Computed values

| compound | symmetry | system | expt. | method | remark | theoretical band gap [eV] |
|---|---|---|---|---|---|---|
| ZrTiMo2S8 | Cm, No. 8 | - | - | SCAN | - | 0.00 |
| CsRbAu2Te2Se4 | C2, No. 5 | +1% uniaxial deformation along [100], cell otherwise fixed | - | PBEsol | doubtful: two programs disagree under PBEsol | 0.55 |
| SrMg2Ti2O7 | Imm2, No. 44 | -3% uniaxial deformation along [100], cell otherwise fixed | - | LDA | - | 2.16 |
| MgHfAu2 | Fm-3m, No. 225 | fixed MgHfPd2 cell | - | PBEsol | - | 0.00 |
| MoTi | Pm-3m | - | - | MS2 | - | 0.00 |
| Mn3Pt | P4mm, No. 99 | - | Mn3Pt (cubic L1_2, Pm-3m): band gap = 0 eV (metallic, no gap) | HSE06 | not the ground state | 0.00 |
| InAl2N3 | Imm2 | +1.2% biaxial strain in the (001) plane | - | HSE06 | - | 2.95 |
| CaAl2O4 (calcium monoaluminate) | P21/m, No. 11 | - | - | HSE06 | - | 6.92 |
| AlSb (aluminium antimonide) | P42/mnm, No. 136 | - | AlSb (zincblende, F-43m): band gap = 1.63 eV | LDA | - | 0.74 |
| Y2GaAg | Fm-3m, No. 225 | - | - | HSE06 | - | 0.00 |
| Sc2AlN3 | Immm | at 2 GPa | - | HSE06 | - | 1.56 |
| GaS (gallium monosulfide) | R3m, No. 160 | +3% biaxial strain parallel to (0001) | GaS (3-layer polytype, R3m): band gap = 2.53 eV (nanostructure, optical) | r2SCAN0 | - | 2.87 |
| TiPd5Si4 | P4/mmm | - | - | HSE06 | - | 0.00 |
| CsRbTe | P4/nmm, No. 129 | +3% biaxial strain parallel to (001) | - | DD-RSH-CAM | - | 3.63 |
| BSiSbN4 | R3 | - | - | DD-RSH-CAM | - | 5.22 |
| CdGa2O4 | P-42m | +2.4% biaxial strain in the (001) plane, other dimensions held | unstrained CdGa2O4 (Fd-3m): band gap = 3.5 eV (powder, diffuse reflectance) | r2SCAN0 | - | 3.99 |